Computed values

Experimentally, LiCl (Fm-3m) has a band gap of 9.4 eV. At the HSE06 level, lithium chloride (LiCl) [I-43d] shows a calculated bandgap energy of 7.2 eV.
At the r²SCAN level, Cu2SiO4 [I41/a] shows a calculated bandgap energy of 1.2 eV.
At the DD-RSH-CAM with spin-orbit coupling level, Cs4WS5 [P21/m] shows a calculated bandgap energy of 2.0 eV.
According to r2SCAN+U, BaMgVF6 [P2/m] has a calculated bandgap energy of 2.5 eV.
At the r2SCAN+U level, FeV(BO3)2 [P21/c] shows a calculated bandgap energy of 1.4 eV.
As measured, TlInTe2 (I4/mcm) has a band gap of 0.86 eV (indirect). According to HSE06, tetragonal TlInTe2 [I4/mcm] has a calculated bandgap energy of 0.9 eV.
At the r²SCAN level, CoPd2Au6Cd9 [C2/m] shows a calculated bandgap energy of 0.0 eV.
According to HSE06, TlFeO3 [P63/mmc] has a calculated bandgap energy of 1.8 eV.
At the r²SCAN level, BaSnMoO6 [P312] shows a calculated bandgap energy of 2.2 eV.
In the lab, Bi2Ga4O9 (Pbam) shows a band gap of 2.75 eV (powder). According to r2SCANh, mullite-type Bi2Ga4O9 has a calculated bandgap energy of 4.2 eV.
At the HSE06 level, ZnInAlAs2Te [Cm] shows a calculated bandgap energy of 1.7 eV.
According to r2SCAN+rVV10, TaNb2Se5 [C2221] has a calculated bandgap energy of 0.0 eV.
At the r2SCAN+rVV10 level, FeCuAsI [P4/nmm] shows a calculated bandgap energy of 0.0 eV.
At the HSE06 level, ZnAlSbSe [R3m] shows a calculated bandgap energy of 1.0 eV.
When Li3InP2 (I41/acd) is measured, the band gap is 1.99 eV (powder, UV-Vis reflectance). At the DD-RSH-CAM with spin-orbit coupling level, Li3InP2 [I-42d] shows a calculated bandgap energy of 2.2 eV.
At the r²SCAN level, ZrMo2N4 [Pbcm] shows a calculated bandgap energy of 0.3 eV.
According to HSE06, Li3SrCuS3 [R3m] has a calculated bandgap energy of 3.0 eV.
Experiment gives PtS (P42/mmc) a band gap of 0.64 eV (thermal gap). According to HSE06, PtS [P42/m] has a calculated bandgap energy of 1.3 eV.
At the r²SCAN level, Ca2Ga(CN3)(CN2) [P1] shows a calculated bandgap energy of 2.6 eV.
At the HSE06 level, RbNa(NO3)2 [I-42d] shows a calculated bandgap energy of 5.5 eV.
At the r2SCAN+rVV10 level, IrO(AsO4) [P212121] shows a calculated bandgap energy of 0.2 eV.
At the r2SCAN+U level, Ni3Cr2O6 [C2/m] shows a calculated bandgap energy of 3.1 eV.
According to r2SCAN+rVV10, K7Nb4Se12 [P-62m] has a calculated bandgap energy of 0.0 eV.
In the lab, LiGaO2 (Pna21) shows an optical gap of 5.6 eV (at an unstated temperature, on a sample made by ion exchange). According to r2SCANh, β-lithium gallate has a calculated bandgap energy of 4.9 eV.
When AlPO4 (phase not stated) is measured, the optical gap is 8.1 eV. At the HSE06 level, low-cristobalite aluminum phosphate shows a calculated bandgap energy of 7.5 eV.
At the r2SCAN+rVV10 level, Ga3CrTe6 [R-3m] shows a calculated bandgap energy of 0.0 eV.
In experiments on NiCr2O4 (spinel, Fd-3m), the optical gap is 1.8 eV (ceramic, 298 K, UV-Vis absorption). At the r2SCAN+U level, nickel chromite (NiCr2O4) [Imma] shows a calculated bandgap energy of 2.3 eV.
At the r2SCAN+D4 level, TeS [P3121] shows a calculated bandgap energy of 0.8 eV.
At the r²SCAN level, MgOs2O6 [P42/mnm] shows a calculated bandgap energy of 0.4 eV.
According to r2SCAN+rVV10, Hf2CO2 [P-3m1] has a calculated bandgap energy of 0.0 eV.
At the r²SCAN level, FeCo3Ni4Si4 [P63/mmc] shows a calculated bandgap energy of 0.0 eV.
In the lab, NbS2 (P63/mmc) shows a band gap of 0 eV (a metal, no gap). According to optB86b-vdW, 1T-niobium disulfide has a calculated bandgap energy of 0.0 eV.